DFT results

Calculations on AuAsP₂O₇ [C2, #5] with PBEsol yield a density ρ of 5.285 g/cm3, an average distance from each atom to its closest neighbor of 1.642 angstrom, an a of 6.697 angstrom, a b of 9.547 angstrom, a c lattice constant of 4.492 angstrom and a lattice angle β of the conventional cell of 102.7 °.

Calculations on In₄Se₃S [P3m1, #156] with r2SCAN+D3(BJ) (remark: doubtful) yield a density ρ of 5.238 g/cm3.

Calculations on Sr₂FeH₆ [Fm3̄m, #225] with PBE yield a density ρ of 3.814 g/cm3, an average distance from each atom to its closest neighbor of 1.847 angstrom, an a of 7.447 angstrom and a ⟨d⟩ from the Sr site to its 12 NNs of 2.644 angstrom.

With PBEsol, we obtain for Sr₂AlTaTe₆ [C2/m, #12] a density ρ of 6.174 g/cm3, an average distance from each atom to its closest neighbor of 2.854 angstrom, an a of 12.82 angstrom, a b of 7.418 angstrom, a c lattice constant of 7.915 angstrom and a lattice angle β of the conventional cell of 124.8 °.

Calculations on CdO (cadmium oxide) [P4₂/mnm, #136] with r2SCAN yield a density ρ of 6.197 g/cm3, an average distance from each atom to its closest neighbor of 2.173 angstrom, an a of 6.118 angstrom, a c lattice constant of 3.678 angstrom and a ⟨d⟩ from the Cd site to its 4 NNs of 2.207 angstrom. In experiments on CdO (Fm-3m), the density is 8.15 g/cm³ (293 K, crystalline).

With PBE+D3(BJ), we obtain for WZrS₂Te₂ [Pm, #6] a density ρ of 7.032 g/cm3, an average distance from each atom to its closest neighbor of 2.585 angstrom, an a of 6.158 angstrom, a b of 3.400 angstrom, a c lattice constant of 13.49 angstrom and a lattice angle β of the conventional cell of 96.40 °.

With r2SCAN+rVV10, we obtain for HfSi₃C₂Ge₂ [P3m1, #156] a density ρ of 6.004 g/cm3, an average distance from each atom to its closest neighbor of 2.101 angstrom, an a of 3.206 angstrom, a c lattice constant of 13.43 angstrom and a mean first-shell distance at the Hf site of 2.216 angstrom.

With rev-vdW-DF2, we obtain for TiBNP [P6̄m2, #187] a density ρ of 3.549 g/cm3, an average distance from each atom to its closest neighbor of 1.899 angstrom, an a of 3.290 angstrom, a c lattice constant of 5.174 angstrom and a ⟨d⟩ from the Ti site to its 3 NNs of 1.899 angstrom.

With rVV10, we obtain for Ge2Y2Te5 [P-3m1] a density ρ of 5.508 g/cm3, an average distance from each atom to its closest neighbor of 3.032 angstrom, an a of 4.365 angstrom, a c lattice constant of 17.56 angstrom and a ⟨d⟩ from the Y site to its 3 NNs of 2.995 angstrom.

With PBE+D3(BJ), we obtain for InB₃N₄ [P6̄m2, #187] a density ρ of 3.536 g/cm3, an average distance from each atom to its closest neighbor of 1.704 angstrom, an a of 2.951 angstrom, a c lattice constant of 12.66 angstrom and a ⟨d⟩ from the In site to its 3 NNs of 1.703 angstrom.

With PBEsol, we obtain for ZrTa₂Nb₂N₅ [I4/mmm, #139] a density ρ of 10.92 g/cm3, an average distance from each atom to its closest neighbor of 2.187 angstrom, an a of 3.111 angstrom, a c lattice constant of 22.27 angstrom and a ⟨d⟩ from the Zr site to its 6 NNs of 2.194 angstrom.

Calculations on CrBO₃ (chromium borate) [R3̄c, #167] with PBEsol yield a density ρ of 4.318 g/cm3, an average distance from each atom to its closest neighbor of 1.503 angstrom, an a of 4.568 angstrom, a c lattice constant of 14.15 angstrom and a ⟨d⟩ from the Cr site to its 6 NNs of 1.986 angstrom. Experiment gives it a = 4.573, c = 14.23 Å (diffraction).